Compound; Space group; Functional; Volume [Å³ per atom]; experimental value
tetragonal B2S4Zn; No. 82; DFT (r2SCAN); 16; -
orthorhombic AgCdCsS2; No. 67; r2SCAN+rVV10; 28; -
rhombohedral GeN2Se2Th2; No. 166; DFT (r2SCAN); 21; -
α-PbF2; Pnma; hybrid DFT (HSE06); 17; volume = 16.01 Å³/atom (diffraction)
Zn3PICl2; Pm; r2SCAN+rVV10; 25; -
cubic BePd; No. 198; DFT (r2SCAN); 12; BePd (Pm-3m): volume = 11.13 Å³/atom (diffraction)
monoclinic Cr2S4Sn; No. 10; DFT (r2SCAN); 20; -
rhombohedral As2HgK4; No. 166; DFT (r2SCAN); 38; volume = 37.93 Å³/atom (diffraction)
LiNbSi2O7·3H2O; P1; DFT (r2SCAN); 10; -
Mg3Sb; Pm-3m; DFT (r2SCAN); 22; -
Na2CdZnF6; R3; DFT (LDA); 12; -
Pd2GeAs; P-6m2; DFT (r2SCAN); 17; -
cubic Ba2Pt; No. 205; DFT (r2SCAN); 40; -
KLi2PS4; I-42m; DFT (r2SCAN); 21; -
tetragonal KPtZn; No. 129; DFT (r2SCAN); 24; -
tetragonal CdKSb; No. 129; r2SCAN+rVV10; 31; -
hexagonal CNb3P2; No. 194; r2SCAN+rVV10; 14; -
orthorhombic FKN2O5; No. 38; DFT (r2SCAN); 15; -
rhombohedral Ho9O28TaTi6; No. 166; DFT (r2SCAN); 12; -
ThBeSiC2; P3m1; vdW-DF-cx; 12; -
orthorhombic NdSbTe3Y; No. 25; r2SCAN+rVV10; 29; -
tetragonal BaMg2Tl2; No. 139; DFT (r2SCAN); 30; -
rhombohedral sodium vanadium trioxide (NaVO3); No. 161; DFT (LDA); 10; NaVO3 (Cc): volume = 13.74 Å³/atom (diffraction)
CsRbS; Pnma; r2SCAN+rVV10; 36; -
monoclinic aluminum orthoniobate; -; DFT (r2SCAN); 12; -
orthorhombic LaSi2Th; No. 63; DFT (r2SCAN); 25; -
tetragonal HLi2PdRh; No. 129; DFT (r2SCAN); 11; -
cubic CeCs2I6; No. 225; r2SCAN+rVV10; 46; -
orthorhombic INZn2; No. 62; DFT (r2SCAN); 20; -
trigonal Sb2ScZn9; No. 150; r2SCAN+rVV10; 18; -
monoclinic FIO3Pb; No. 6; DFT (r2SCAN); 17; -
orthorhombic NbSbV6; No. 25; DFT-PBE; 15; -